We ran r2SCAN+rVV10 on As23GdSe24Te12 (#8) and found that its mass density is 5.63 g/cm³, its energy relative to competing phases is 22 meV/atom and its E_coh is 2.98 eV/atom.

When potassium lanthanum tungsten oxide (KLaWO5) (#19) is calculated with r2SCAN meta-GGA, the magnetic moment per atom is 0.00 μ_B/atom.

We ran a hybrid's calculation of manganese's light (HSE06 ΔSCF on r2SCAN+U's structure, scaled to measurement) on CaAs2O6 (C2/c) and found that its emission energy Eem of Mn²⁺ is 2.26 eV.

We ran r2SCAN+rVV10 on TlBaCaY(C2O4)4·8H2O (#82) and found that its modulus of rigidity is 9 GPa and its E is 24 GPa.

When BaSrGeO4 (P212121) is calculated with r2SCAN meta-GGA, the modulus of rigidity is 44 GPa and the E is 111 GPa.

When the (133) surface of intermetallic MoIrPt7 (#42) is calculated with DFT-LDA, the surface energy is 2.26 J m-2.

When magnesium platinum vanadium oxide (Mg5PtV12O36) (#2) is calculated with r2SCAN meta-GGA, the formation enthalpy is -2.54 eV/atom.

When the (110) surface of zinc-blende magnesium selenide is calculated with r2SCAN meta-GGA, the ionisation energy is 6.45 eV.